Computed values

We ran r²SCAN on CaYIr2 (space group P4/mmm) (remark: without LO-TO splitting) and found that its highest Γ-point phonon frequency is 259 cm-1. We ran r²SCAN on TaRhAl (space group Imma, no. 74) (on the lattice of TaCuAl) (remark: without LO-TO splitting) and found that its highest Γ-point phonon frequency is 543 cm-1. When kesterite Cu2CdGeSe4 is calculated with LDA (remark: without LO-TO splitting), the highest Γ-point phonon frequency is 251 cm-1. Measurements on Cu2CdGeSe4 (Pmn21) find a highest zone-centre phonon of 277 cm⁻¹ (powder, 295 K, micro-Raman). When ScZr2MgN (space group P4/mmm) (on the lattice of ScZr2ZnN) is calculated with SG4 (remark: without LO-TO splitting), the highest Γ-point phonon frequency is 605 cm-1. When Mg2CdSe2Te (space group Cmc21) is calculated with r²SCAN (remark: without LO-TO splitting), the highest Γ-point phonon frequency is 290 cm-1. When Na2MgSiSe4 (space group I-42m, no. 121) is calculated with MACE-MPA-0 (machine-learned potential) (remark: without LO-TO splitting), the highest Γ-point phonon frequency is 394 cm-1. When TeO2 (space group Fdd2, no. 43) is calculated with r²SCAN (remark: without LO-TO splitting), the highest Γ-point phonon frequency is 757 cm-1. In experiments on TeO2 (alpha-TeO2 tetragonal, P41212), the highest zone-centre phonon is 784 cm⁻¹ (single crystal, polarized Raman). We ran GGA-PBEsol on Sc2ZnAl3 (space group R-3m, no. 166) (-0.75% biaxial strain in the (0001) plane) (remark: without LO-TO splitting) and found that its highest Γ-point phonon frequency is 467 cm-1. We ran GGA-PBEsol on NaCaSb (space group F-43m, no. 216) (remark: without LO-TO splitting) and found that its highest Γ-point phonon frequency is 174 cm-1. When SrHfF6 (space group R-3m) is calculated with GGA-PBEsol (remark: without LO-TO splitting), the highest Γ-point phonon frequency is 610 cm-1. When hcp Ru (+2% uniaxial strain along [1-100], other dimensions held) is calculated with EAM (force field) (remark: without LO-TO splitting), the highest Γ-point phonon frequency is 327 cm-1. When Sc4PdAg (space group Cmmm, no. 65) is calculated with HSE06 (remark: without LO-TO splitting), the highest Γ-point phonon frequency is 235 cm-1.